* CuIn2Bi [R3m, no. 160], under 1.5 GPa pressure: r2SCAN relative volume change -2.567 %
* tetragonal YNbO4 [I41/a, no. 88], under 3 GPa pressure: MACE-MPA-0 (machine-learned potential) atomic volume 13 Å³ per atom [expt.: YNbO4 (C2/c) at ambient pressure: volume 12.36 Å³/atom (diffraction)]
* Fe3Co2Pt6Ni [Amm2, no. 38]: EAM (force field) B0 220 GPa
* WSi8 [I4/mmm, no. 139]: MACE-MPA-0 (machine-learned potential) (remark: without LO-TO splitting) top zone-centre optical mode 324 cm^-1